Ba$_6$Ge$_2$Br$_3$Cl (space group C2/m, no. 12) by DFT-HSE06 -> calculated smallest valence-to-conduction band separation at the same k-point 0.11 eV, bandgap calculated with spin–orbit coupling (SOC) 0.10 eV, calculated min. direct gap (incl. SOC) 0.10 eV
Cs$_2$In$_3$Cl$_5$ (space group C2/m, no. 12) by DFT-HSE06 -> calculated smallest valence-to-conduction band separation at the same k-point 2.31 eV, bandgap calculated with spin–orbit coupling (SOC) 1.98 eV
CaCu3(P2O7)2 (space group P21/c) by DFT-HSE06 -> calculated smallest valence-to-conduction band separation at the same k-point 3.92 eV
ZnBeSe$_2$ (space group I-42d, no. 122) by DFT-HSE06 -> calculated smallest valence-to-conduction band separation at the same k-point 3.61 eV, bandgap calculated with spin–orbit coupling (SOC) 3.46 eV, calculated min. direct gap (incl. SOC) 3.46 eV
cadmium hydrazinium sulfate (Cd(N$_2$H$_5$)$_2$(SO$_4$)$_2$) (space group P-1, no. 2) by DFT-HSE06 -> calculated smallest valence-to-conduction band separation at the same k-point 6.74 eV, bandgap calculated with spin–orbit coupling (SOC) 6.40 eV
RbLiHfSe3 (space group Cmcm) by r2SCAN+rVV10 -> calculated smallest valence-to-conduction band separation at the same k-point 1.52 eV, bandgap calculated with spin–orbit coupling (SOC) 1.33 eV
Li3TbEr2Se6 (space group C2/m) by DFT-HSE06 (remark: 4f levels left out) -> calculated smallest valence-to-conduction band separation at the same k-point 2.98 eV
ordered Cd$_{0.8}$Zn$_{0.2}$Te (space group R3m, no. 160) by DFT-HSE06 -> calculated smallest valence-to-conduction band separation at the same k-point 1.57 eV, bandgap calculated with spin–orbit coupling (SOC) 1.27 eV, calculated min. direct gap (incl. SOC) 1.27 eV [experimental value: Cd0.8Zn0.2Te (alloy, F-43m): optical gap = 1.57 eV (300 K, transmission cut-on energy, optical transmission)]
strontium bismuth tantalate (SrBi$_2$Ta$_2$O$_9$) (space group Aea2, no. 41) by DFT-HSE06 -> calculated smallest valence-to-conduction band separation at the same k-point 3.83 eV, bandgap calculated with spin–orbit coupling (SOC) 3.72 eV, calculated min. direct gap (incl. SOC) 3.83 eV [experimental value: SrBi2Ta2O9 (Cmc21): band gap = 3.94 eV (photoconductivity)]
Ra2ScPuO6 (space group Fm-3m) by DFT-HSE06 -> calculated smallest valence-to-conduction band separation at the same k-point 2.83 eV
C$_7$H$_7$LiO$_4$ (space group P2$_1$/c, no. 14) by DFT-HSE06 -> calculated smallest valence-to-conduction band separation at the same k-point 4.26 eV, bandgap calculated with spin–orbit coupling (SOC) 4.26 eV
NH4Ho(SO4)2·H2O (space group P21/c) by DFT-HSE06 (remark: 4f levels left out) -> calculated smallest valence-to-conduction band separation at the same k-point 7.59 eV
strontium magnesium tungstate (Sr$_2$MgWO$_6$) (space group C2/m, no. 12) by DFT-HSE06 -> calculated smallest valence-to-conduction band separation at the same k-point 4.49 eV, bandgap calculated with spin–orbit coupling (SOC) 4.46 eV, calculated min. direct gap (incl. SOC) 4.47 eV [experimental value: Sr2MgWO6 (I4/m): optical gap = 3.6 eV (at room temperature, from the onset of optical absorption); Sr2MgWO6 (phase not stated): optical gap = 3.6 eV (absorption onset, approximate)]
AcHBrCl (space group R3m, no. 160) by DFT-HSE06 -> calculated smallest valence-to-conduction band separation at the same k-point 5.61 eV, bandgap calculated with spin–orbit coupling (SOC) 5.41 eV, calculated min. direct gap (incl. SOC) 5.59 eV
Cs$_2$LiCo(CN)$_6$ (space group Fm-3m, no. 225) by DFT-HSE06 -> calculated smallest valence-to-conduction band separation at the same k-point 6.84 eV, bandgap calculated with spin–orbit coupling (SOC) 6.74 eV
KMo2O2F9 (space group P2/c) by DFT-HSE06 -> calculated smallest valence-to-conduction band separation at the same k-point 5.38 eV, bandgap calculated with spin–orbit coupling (SOC) 5.37 eV
Cs$_2$Sr$_2$BiSb (space group P4mm, no. 99) by DFT-HSE06 -> calculated smallest valence-to-conduction band separation at the same k-point 1.72 eV, bandgap calculated with spin–orbit coupling (SOC) 1.31 eV, calculated min. direct gap (incl. SOC) 1.31 eV
SmCOB (Ca$_4$SmO(BO$_3$)$_3$) (space group Cm, no. 8) by DFT-HSE06 (remark: 4f levels left out) -> calculated smallest valence-to-conduction band separation at the same k-point 6.16 eV
K$_2$[B(OH)$_3$](C$_2$O$_4$) (space group Pnma, no. 62) by DFT-HSE06 -> calculated smallest valence-to-conduction band separation at the same k-point 5.38 eV, bandgap calculated with spin–orbit coupling (SOC) 5.31 eV
Rb2TlAgCl6 (space group P21/c) by r2SCAN+rVV10 -> calculated smallest valence-to-conduction band separation at the same k-point 0.52 eV, bandgap calculated with spin–orbit coupling (SOC) 0.51 eV
CsZnUTe$_3$ (space group Cmcm, no. 63) by r2SCAN+rVV10 -> calculated smallest valence-to-conduction band separation at the same k-point 0.34 eV, bandgap calculated with spin–orbit coupling (SOC) 0.18 eV
CdPdF$_6$ (space group R-3, no. 148) by DFT-HSE06 -> calculated smallest valence-to-conduction band separation at the same k-point 4.08 eV, bandgap calculated with spin–orbit coupling (SOC) 4.07 eV
C$_4$H$_8$CuN$_4$O$_8$ (space group C2/c, no. 15) by DFT-HSE06 -> calculated smallest valence-to-conduction band separation at the same k-point 4.10 eV
Ba4Nb2WO12 (space group R3m) by DFT-HSE06 -> calculated smallest valence-to-conduction band separation at the same k-point 4.18 eV, bandgap calculated with spin–orbit coupling (SOC) 4.13 eV, calculated min. direct gap (incl. SOC) 4.13 eV